Sr(H2PO2)2 (C2/c): calculated and measured properties

Volume. Calculations give 12.02 Å³/atom with r2SCAN+rVV10 and 12.7 Å³/atom with r2SCAN. Measurements give 12.49 Å³/atom (293 K, diffraction).